1. trigonal CaO₂H₂ (space group P3̄m1, #164): LAK, Reuss's bound, as under hydrostatic pressure bulk modulus K 41 GPa [observed: bulk modulus = 31.6 GPa (single crystal, Brillouin scattering)]
2. orthorhombic HgCs₂Cl₄ (space group Pnma, #62): LDA, Reuss's bound, as under hydrostatic pressure bulk modulus K 13 GPa
3. Be3Al2Si6O18 (space group P6/mcc): PBEsol bulk modulus K 176 GPa [observed: bulk modulus = 181 GPa (beryl, 298 K, adiabatic, Voigt-Reuss-Hill average)]
4. cubic Eu (space group Im3̄m, #229): r2SCAN+D4 bulk modulus K 16 GPa [observed: Eu (bcc, Im-3m): bulk modulus = 8.3 GPa (300 K)]